Computed values

[optB88-vdW] Pd4Ag4Ge (I4/mmm, No. 139): density of states within about 0.2 eV of the Fermi level = 0.397 states/eV per atom
[r2SCAN meta-GGA] Sr4SSe3 (P4/mmm): bulk modulus = 46 GPa
[HSE06 hybrid DFT] NbW3GeSi7 (P4mm, No. 99): computed band gap = 0.00 eV
[DFT (PBEsol)] In5SnSb3Te (P1): lowest optical phonon at the zone centre (negative if imaginary) = 44.05 cm⁻¹
[DFT (PBEsol)] CrLu2O6 (I-42m, No. 121), cell parameters taken from Lu2MoO6: lowest optical phonon at the zone centre (negative if imaginary) = 75.34 cm⁻¹
[evGW0@r²SCAN] Cd4Se3S (P-43m, No. 215): computed band gap = 1.55 eV
[DFT (PBEsol)] stannite-type SnCdCu2S4, uniaxial [100] strain of +3.6%, laterally clamped: energy relative to the unstrained cell = 7.737 meV/atom, uniaxial stress, positive in tension = 3.269 GPa
[DFT (PBEsol)] Ga2Rh2Ge (P-3m1, No. 164): elastic constant C33 = 234.1 GPa, elastic constant C44 = 48.70 GPa, Drude plasma energy (mean over directions) = 5.629 eV, Drude plasma energy (in the basal plane) = 6.009 eV, Drude plasma energy (along c) = 4.779 eV, resistivity times mean free path, ρλ (mean over directions) = 9.747 10⁻¹⁶ Ω m²
[DFT (PBEsol)] AlSc2N3 (Pmmn, No. 59): computed smallest direct gap = 0.373 eV
[AK13] Sb2Te3 (C2/m, No. 12): computed band gap = 0.37 eV [experiment: Sb2Te3 (layered quintuple-layer structure, R-3m): band gap = 0.2 eV (scanning tunneling spectroscopy)]
[rev-vdW-DF2] AlB2-type Ga2Ba: volume = 28.5 Å³/atom
[r²SCAN+D3(BJ)-ATM] ZnCdMgS3 (Cm, No. 8): computed smallest direct gap = 2.601 eV
[PET-MAD-S 1.6 (machine-learned potential)] MgCd2STe2 (Imm2, No. 44): volume = 30.9 Å³/atom
[DFT (PBEsol)] HfAg2BaSeS3 (P1, No. 1) (remark: doubtful): electron effective mass = 0.63 m_e
[DFT (PBEsol)] RuNiSi2 (P4mm): formation energy = -0.56 eV/atom
[DFT (PBEsol)] Zn2NiCo3Sc6 (I4mm, No. 107): bulk modulus = 106 GPa